DFT results

When SrB2H6 in No. 160 is calculated with HSE06, the theoretical least direct gap is 5.64 eV.
When Sr2MgGe2 in P4/mbm is calculated with r²SCAN, the energy of formation is -0.5 eV/atom.
When CsIrS2 in No. 164 is calculated with GGA-PBE, the energy of formation is -0.6 eV/atom.
When CsGaF3 in No. 164 is calculated with r²SCAN, the energy above competing phases is 69 meV/atom.
We ran HSE06 on Sr2PtTiO6 in No. 87 and found that its theoretical least direct gap is 2.59 eV.
We ran r²SCAN on copper antimony disulfide in No. 36 (remark: without LO-TO splitting) and found that its top optical phonon is 334 cm-1. Experimentally, CuSbS2 (chalcostibite, Pnma) has a highest zone-centre phonon of 335 cm⁻¹ (film, Raman).
When AcGaO3 in No. 74 is calculated with HSE06, the energy of formation is -2.8 eV/atom.
When PrNdSb2 in No. 166 is calculated with r²SCAN+rVV10, the energy of formation is -1.4 eV/atom.
We ran r²SCAN on columbite iridium oxide and found that its density is 11.82 g/cm³, its cohesive energy is 5.13 eV/atom and its states at Fermi level is 0.668 per eV per atom. Measurements on IrO2 (tetragonal, P42/mnm) find a density of 11.7 g/cm³ (298 K) and a cohesive energy of 4.6736 eV per atom (0 K).
When zirconium nitride chloride in No. 129 is calculated with r²SCAN+D4, the density is 4.53 g/cm³ and the energy above competing phases is 201 meV/atom.
We ran r²SCAN+rVV10 on indium monosulfide in No. 62 and found that its bulk modulus is 32 GPa.
When BaSrZnWO6 in No. 216 is calculated with r²SCAN+rVV10, the density is 7.37 g/cm³, the energy above competing phases is 13 meV/atom and the cohesive energy is 5.89 eV/atom.
When BaPtSe6 in R-3 is calculated with r²SCAN, of the electrons alone, at long wavelengths, the birefringence is 0.013 and the refractive index is 3.386.
When Y2ThC2Br2 in No. 166 is calculated with HSE06+D3, the volume is 22 Å³/atom.
When PdTeS in No. 29 is calculated with r²SCAN, the theoretical band gap is 0.3 eV.
When ScSbO3 in No. 148 is calculated with GW (G0W0 from r²SCAN), the theoretical band gap is 4.9 eV.
When Na2LiHSe2 in No. 160 is calculated with GGA-PBE, the volume is 21 Å³/atom.
When LaAgOF2 in No. 62 is calculated with r²SCAN, the energy of formation is -2.9 eV/atom.
When titanium oxyfluoride in No. 63 is calculated with r²SCAN+rVV10, the highest vibration at Γ, without the longitudinal shift is 771 cm⁻¹, the strongest Raman line between 120 and 400 cm⁻¹ is 274 cm⁻¹, the scattering efficiency of the strongest Raman line between 120 and 400 cm⁻¹ is 677.2 10⁻⁹ per cm and steradian, the scattering efficiency of all the Raman lines between 120 and 400 cm⁻¹, longitudinal ones aside is 977.5 10⁻⁹ per cm and steradian and the share of the strongest Raman line between 120 and 400 cm⁻¹ in the spectrum's area is 21 %.
We ran r²SCAN on Y4PdAg3 in Im-3m and found that its energy of formation is -0.5 eV/atom.
When Pd4HgIn3 in No. 229 (wavelength: 800, thickness: 10) is calculated with PBEsol, for the best-conducting or the mean polarisation, the energy of the lowest plasmon for the best-conducting or the mean polarisation is 10.91 eV.
We ran a calculation of effective masses (r²SCAN on HSE06's structure, without spin-orbit coupling) on tetragonal double perovskite Sr2GaSbO6 and found that its mean hole mass is 1.75 mₑ, its density-of-states mass of the electrons is 0.30 mₑ, its electron mass in the lightest direction is 0.28 mₑ, its electron mass in the heaviest direction is 0.32 mₑ, its electrons' distance to the next band at their edge is 3.88 eV and its density-of-states mass of the holes is 6.94 mₑ.
When Tl2HgGeS4 in No. 121 is calculated with r²SCAN+rVV10, the net moment is 0.0 μB/atom.
We ran DD-r²SCANH with spin-orbit coupling on K2CuAs in No. 63 and found that its excess of the least direct gap over the band gap by DD-r2SCANH is 0.13 eV.